Calculated properties

* wurtzite CdSe (P63mc): Stillinger-Weber (force field) volume 27.7 Å³/atom [experimental value: volume 28.05 Å³/atom (diffraction)]
* TmFe₂Si₂ (I4/mmm): PET-OMat-S (machine-learned potential) volume 14.6 Å³/atom
* CsRbBr₂ (P4/mmm), m/n superlattice, m = 4, n = 4: PET-MAD-S 1.6+D3(BJ) (machine-learned potential) volume 36.8 Å³/atom
* CsRbCa₂Y₂Te₆ (C2/m), m/n superlattice, m = 2, n = 2: MACE-MPA-0 (machine-learned potential) volume 40.7 Å³/atom
* rhombohedral BiFeO₃: AM05 (remark: not the ground state) volume 11.6 Å³/atom [experimental value: volume 12.40 Å³/atom (10 K, diffraction)]
* InI (Cmcm): DFT-PBEsol volume 34.7 Å³/atom [experimental value: volume 37.20 Å³/atom (diffraction)]
* tetragonal AgInSe₂: SevenNet-0 (machine-learned potential) volume 29.1 Å³/atom [experimental value: volume 27.27 Å³/atom (diffraction)]
* BaNi2As2 (C2/m): DFT-PBEsol volume 19.5 Å³/atom
* Pb₂CGe (P6₃mc): DFT-PBE volume 25.7 Å³/atom
* Al2O3 (Cmc21): DFT-PBEsol volume 13.3 Å³/atom [experimental value: Al2O3 (R-3c): volume 8.50 Å³/atom (diffraction)]
* Ta₄CN₂ (I4̄m2): DFT-PBEsol volume 11.8 Å³/atom
* Mg2TeSe (P4/nmm), 2 + 2 superlattice: DFT-PBEsol volume 23.5 Å³/atom
* Ga2AlInN2As2 (P3m1), 1 + 1 superlattice: WC volume 17.7 Å³/atom
* SnGeS2 (Cm): DFT-PBE volume 23.1 Å³/atom
* LaThZn₄ (Pmmm), m/n superlattice, m = 1, n = 1: DFT-r2SCAN volume 22.0 Å³/atom
* In3AlN2Sb2 (Pmm2): PET-OMAD-S (machine-learned potential) volume 21.9 Å³/atom
* calcite-type AlBO₃ (R3̄c): DFT-PBEsol volume 7.9 Å³/atom [experimental value: volume 7.91 Å³/atom (diffraction)]
* AlGaPAs (R3m), m/n superlattice, m = 1, n = 1: MACE-MPA-0 (machine-learned potential) volume 22.1 Å³/atom
* Ta₂VN₃ (P6̄): SevenNet-0 (machine-learned potential) volume 11.0 Å³/atom
* AlBSb₂ (P4̄m2): DFT-PBEsol volume 23.3 Å³/atom
* ScGaIn2O6 (P-3m1), 2 + 2 superlattice: DFT-PBEsol volume 12.2 Å³/atom
* YFeNi₃Pt (P6̄m2): DFT-PBEsol volume 14.3 Å³/atom
* TiZrN₂ (P6̄m2): DFT-PBE volume 10.9 Å³/atom
* rocksalt HfC (Fm3̄m): DFT-PBE volume 12.5 Å³/atom